compound & symmetry & case & theory & remark & result & measured \\
\hline
zinc-blende AlAs & F-43m & - & MS2 & - & conduction-band effective mass 0.32 mₑ & electron mass = 0.71 m_e (density-of-states, X minimum) \\
CaMg$_2$Sb$_2$ & P$\bar{3}$m1 & biaxially strained by -0.5% in the (0001) plane & WC & - & conduction-band effective mass 0.30 mₑ & - \\
CsCl-type RuAl & - & - & PW91 & - & density of states within about 0.2 eV of the Fermi energy 0.814 states/eV per atom; average Fermi velocity 5.441 10⁵ m/s; Drude plasma energy ħω_p averaged over directions 7.658 eV; product of resistivity and electron mean free path, averaged over directions 5.687 10⁻¹⁶ Ω m² & - \\
Ta$_2$NbN$_3$ & R32 & - & DFT (PBEsol) & without LO-TO splitting & highest-frequency Γ mode without LO–TO splitting 582 1/cm & - \\
tetragonal YC$_2$ & I4/mmm & at 12 GPa & DFT (PBEsol) & - & atomic volume 12.4 A^3/atom & YC2 (I4/mmm) at ambient pressure: volume = 13.95 Å³/atom (diffraction) \\
Heusler LiIrGa$_2$ & - & - & DFT (LDA) & - & c$_{44}$ 91.08 GPa; Voigt-Reuss-Hill Poisson ratio ν$_{VRH}$ 0.368 & - \\
SiC & P-6m2 & -1.5% biaxial strain in the (0001) plane & hybrid DFT (HSE06) & - & calculated smallest valence-to-conduction band gap at the same k-point 2.806 eV & unstrained SiC (cubic, F-43m): smallest direct gap = 6.0 eV (300 K) \\
Ta2PtAl5 & P4/mmm & - & DFT (PBEsol) & - & atomic volume 15.7 A^3/atom & - \\
cubic KZnF$_3$ & - & - & HSE06@PBE & - & calculated smallest valence-to-conduction band gap at the same k-point 7.899 eV & - \\
rhombohedral Al$_4$C$_3$ & R$\bar{3}$m & +2.25% [0001] uniaxial strain, lateral dimensions fixed & hybrid DFT (HSE06) & - & calculated smallest valence-to-conduction band gap at the same k-point 2.910 eV & - \\
cubic Rb$_2$Se & - & at 0.5 GPa & PBE+D3 & doubtful & directional harmonic mean hole mass ⟨1/m$_h$*⟩⁻¹ 2.288 mₑ & - \\
ordered Mg$_{0.5}$Cd$_{0.5}$Ag & P4/mmm & - & DFT (PBEsol) & - & density of states within about 0.4 eV of the Fermi energy 0.262 states/eV per atom; highest zone-center phonon frequency of the computed cell 230.1 1/cm & - \\
PtCu$_2$ & Immm & - & DFT (PBEsol) & - & atomic volume 12.7 A^3/atom & - \\
NbSiC$_2$ & P$\bar{4}$m2 & - & DFT (PBEsol) & - & product of resistivity and electron mean free path, averaged over directions 10.12 10⁻¹⁶ Ω m²; resistivity–mean free path product in the basal plane 9.018 10⁻¹⁶ Ω m²; product of resistivity and electron mean free path along the c direction 13.38 10⁻¹⁶ Ω m²; Voigt-Reuss-Hill Poisson ratio ν$_{VRH}$ 0.386; polycrystalline longitudinal elastic wave velocity v$_l$ 7.312 km/s; v$_t$ (polycrystal) 3.156 km/s & - \\
α-Ti & P6$_3$/mmc & biaxially strained by +1.5% in the (0001) plane & DFT (PBEsol) & - & out-of-plane strain normal to (0001) -1.265 % & - \\
NbWCN & P3m1 & - & DFT (r2SCAN) & - & product of resistivity and electron mean free path along the c direction 74.42 10⁻¹⁶ Ω m² & - \\